Simulation summary

LAK gives Hg2La (P6/mmm, no. 191) a density of states within about 0.2 eV of the Fermi level of 0.673 states/eV per atom and a mean Fermi velocity of 5.568 10⁵ m/s.

DFT-PBE predicts that CuAl2 (P-3m1, no. 164) has a density of states within about 0.2 eV of the Fermi level of 0.270 states/eV per atom and a mean Fermi velocity of 9.386 10⁵ m/s.

DFT-PBE gives VRuN2 (P-6m2, no. 187) a density of states within about 0.2 eV of the Fermi level of 0.717 states/eV per atom and a mean Fermi velocity of 3.253 10⁵ m/s.

In experiments on unstrained VB2 (P6/mmm), the Young's modulus is 510 GPa. DFT-PBEsol gives VB2 (P6/mmm, no. 191) (using the TaB2 cell parameters) a density of states within about 0.2 eV of the Fermi level of 0.582 states/eV per atom, a mean Fermi velocity of 3.831 10⁵ m/s, a shear modulus (Hill average) of 149.1 GPa, a Young's modulus (Hill average) of 333.6 GPa, an elastic constant C11 of 453.3 GPa and an elastic constant C12 of 43.86 GPa.

DFT-PBEsol predicts that SnAuCu (I4/mmm, no. 139) has a density of states within about 0.2 eV of the Fermi level of 0.297 states/eV per atom, a shear modulus (Hill average) of 34.23 GPa, a Young's modulus (Hill average) of 92.98 GPa, an elastic constant C11 of 142.5 GPa, an elastic constant C12 of 79.15 GPa and an elastic constant C13 of 93.37 GPa.

DFT-PBE predicts that NaTl-type AlLi has a density of states within about 0.2 eV of the Fermi level of 0.176 states/eV per atom and a mean Fermi velocity of 5.498 10⁵ m/s.

PW91 gives IrLaSi3 (I4mm, no. 107) a density of states within about 0.2 eV of the Fermi level of 0.327 states/eV per atom.

Experiment gives unstrained TiSi2 (Fddd) a plasma energy of 4.2 eV (optical). DFT-r2SCAN predicts that C54 TiSi2 (Fddd) (-1.5% uniaxial strain along [010]) has a density of states within about 0.2 eV of the Fermi level of 0.340 states/eV per atom, a Drude plasma energy (mean over directions) of 5.369 eV, a resistivity times mean free path, ρλ (mean over directions) of 12.03 10⁻¹⁶ Ω m², an energy relative to the unstrained cell of 3.422 meV/atom and a uniaxial stress, positive in tension of -5.259 GPa.

DFT-r2SCAN gives Ag (Im-3m, no. 229) (remark: doubtful) a density of states within about 0.2 eV of the Fermi level of 0.271 states/eV per atom.

In experiments on NiSi2 (Fm-3m), the plasma energy is 4.6 eV. DFT-PBEsol predicts that NiSi2 (Fm-3m, no. 225) has a density of states within about 0.2 eV of the Fermi level of 0.297 states/eV per atom, a mean Fermi velocity of 6.591 10⁵ m/s, a Drude plasma energy (mean over directions) of 5.541 eV and a resistivity times mean free path, ρλ (mean over directions) of 12.83 10⁻¹⁶ Ω m².

Experiment gives Ti (P63/mmc) at ambient pressure a plasma energy of 2.52 eV (Drude fit by eye to infrared optical constants). DFT-r2SCAN predicts that omega-phase Ti (8 GPa) has a density of states within about 0.2 eV of the Fermi level of 0.800 states/eV per atom, a mean Fermi velocity of 2.350 10⁵ m/s, a Drude plasma energy (mean over directions) of 3.264 eV, a Drude plasma energy (in the basal plane) of 3.227 eV, a Drude plasma energy (along c) of 3.336 eV and a resistivity times mean free path, ρλ (mean over directions) of 14.55 10⁻¹⁶ Ω m².

BLYP predicts that IrO2 (P42/mnm) has a density of states within about 0.2 eV of the Fermi level of 0.555 states/eV per atom.